We ran DFT-LDA on SnPb2S2Se [P3m1] and found that its average volume per atom is 25.0 A^3/atom.
We ran r²SCAN on ordered Mg0.5Zn0.5La [Fm-3m] and found that its average volume per atom is 28.7 A^3/atom.
When 2H-tungsten(IV) selenide (uniaxial strain ∥ [11-20]: +1.5%) is calculated with GFN1-xTB (tight binding), the average volume per atom is 19.1 A^3/atom. When unstrained WSe2 (P63/mmc) is measured, the volume is 20.26 Å³/atom (diffraction).
We ran HSE on Y6Pt3Al2Ga [C2] and found that its average volume per atom is 23.3 A^3/atom.
We ran BEEF-vdW on Sc2SbBi [P63/mmc] (+1% (0001) biaxial strain) and found that its average volume per atom is 27.4 A^3/atom.
When indium monoarsenide [P4/nmm] is calculated with r2SCAN+rVV10, the average volume per atom is 24.2 A^3/atom. Measurements on InAs (F-43m) find a volume of 27.79 Å³/atom (diffraction).
When TaAgCl6 [R-3] (+0.75% (0001) biaxial strain) is calculated with GGA-PBEsol, the average volume per atom is 24.4 A^3/atom.
We ran PET-OMAD-S (machine-learned potential) on GaYN2 [P-4m2] and found that its average volume per atom is 14.4 A^3/atom.
We ran PET-OMAD-S (machine-learned potential) on Ta2WAl [P4/mmm] and found that its average volume per atom is 16.5 A^3/atom.
When Al4GeO8 [C2/m] is calculated with r²SCAN, the average volume per atom is 9.9 A^3/atom.
We ran r2SCAN+SOC on Ti4CSb2N [P-3m1] and found that its average volume per atom is 14.7 A^3/atom.
When 2H-tungsten(IV) sulfide (uniaxial strain ∥ [1-100]: -3%) is calculated with PET-OMAD-S+D3(BJ) (machine-learned potential), the average volume per atom is 16.2 A^3/atom. In experiments on unstrained WS2 (P63/mmc), the volume is 17.68 Å³/atom (diffraction).
When dihafnium nitride [I41/amd] is calculated with r²SCAN, the average volume per atom is 15.5 A^3/atom.
We ran GGA-PBEsol on B2NAs [P-4m2] and found that its average volume per atom is 9.5 A^3/atom.
We ran GGA-PBEsol on strontium metavanadate [C2/m] (+2.4% (010) biaxial strain) and found that its average volume per atom is 13.4 A^3/atom. Experiment gives unstrained SrV2O6 (Pnma) a volume of 12.49 Å³/atom (diffraction).
We ran MACE-MPA-0 (machine-learned potential) on Ba3O2S [P-3m1] and found that its average volume per atom is 25.3 A^3/atom.
When ordered Ge0.25Si0.75 [P-4m2] is calculated with GFN1-xTB (tight binding), the average volume per atom is 22.6 A^3/atom.
We ran mBEEF on Rh3Mg3Ge [R-3m] and found that its average volume per atom is 15.8 A^3/atom.
We ran r²SCAN on Sr2Se5S [P1] and found that its average volume per atom is 28.6 A^3/atom.
We ran SOGGA11 on Al2Ga5As4Sb3 [R3m] and found that its average volume per atom is 25.4 A^3/atom.
When LuNaPo2 [R-3m] (uniaxial strain ∥ [11-20]: +1.6%) is calculated with vdW-DF-C09, the average volume per atom is 32.2 A^3/atom.
When SnHfPb2O6 [Imm2] is calculated with r²SCAN, the average volume per atom is 15.0 A^3/atom.
When Pb2PtCaO6 [Cmmm] (under 2.5 GPa) is calculated with r2SCAN+SOC, the average volume per atom is 13.8 A^3/atom.
When ScLuSi [I4/mmm] is calculated with MACE-MPA-0 (machine-learned potential), the average volume per atom is 21.9 A^3/atom.